DFT (LDA) run on B19 TiPt in Pmma finished: ΔEf = -0.96 eV per atom
vdW-DF3-opt2 run on SrFe2As2 in I4/mmm, no. 139 finished: average volume per atom = 18.2 Å³ per atom [experiment: volume = 19.04 Å³/atom (diffraction)]
HSEsol run on rocksalt AgCl (remark: of the electrons alone, at long wavelengths) finished: refraction index = 2.10, optical anisotropy Δn = 0.000 [experiment: refractive index = 2.0105 (at 1500 nm, 297.05 K)]
rev-vdW-DF2 run on K3GdF6 in P21/c, no. 14 finished: spin magnetic moment μS on the gadolinium atom = 6.78 Bohr magnetons